Calculated properties

When MnNi3 (Pm-3m) is measured, a = 3.59 Å (295 K). r2SCAN predicts that Cu3Au-type MnNi3 has a lattice parameter a of 3.548 Å, a theoretical density of 8.589 g/cm^3, an average nearest-neighbor distance ⟨dNN⟩ of 2.509 Å, a minimum distance from Mn to its nearest neighbors of 2.509 Å and a first-shell Mn bond distance (max.) of 2.509 Å.